{"formula": "MgZn2O3", "sg": "#10", "xc": "GGA-PBE", "average volume per atom [Å³/atom]": 10.0}
{"formula": "Sr2TiSnO6", "sg": "Fm-3m", "case": "-1% biaxial strain in the (001) plane", "xc": "rigid-ion Morse (force field)", "average volume per atom [Å³/atom]": 12.6}
{"formula": "hexagonal Ag2O", "experiment": "Ag2O (Pn-3m): volume = 17.98 Å³/atom (diffraction)", "xc": "DFT-LDA", "average volume per atom [Å³/atom]": 13.2}
{"formula": "SnGe", "sg": "#44", "case": "[010] axis strained uniaxially by +2.4%", "xc": "GFN1-xTB (tight binding)", "average volume per atom [Å³/atom]": 28.5}
{"formula": "SbNbO4", "sg": "#65", "case": "P = 8 GPa", "experiment": "SbNbO4 (Pna21) at ambient pressure: volume = 13.47 Å³/atom (diffraction)", "xc": "GGA-PBE", "average volume per atom [Å³/atom]": 13.3}
{"formula": "Na2AuAlCl6", "sg": "P4/mmm", "xc": "DFT-LDA", "average volume per atom [Å³/atom]": 24.0}
{"formula": "CdZn", "sg": "#187", "xc": "GGA-PBE", "average volume per atom [Å³/atom]": 19.3}
{"formula": "GeSi2N4", "sg": "#6", "case": "biaxially strained by -1.5% in the (001) plane", "xc": "GGA-PBEsol", "average volume per atom [Å³/atom]": 10.9}